First-principles data

Formula, Space group, Theory, V/N [A^3/atom], experiment
BaCu2O2, I41/amd, r²SCAN, 16.5, volume = 16.48 Å³/atom (diffraction)
LaInOSe2, "P4/nmm, tetragonal", PBEsol, 22.4, -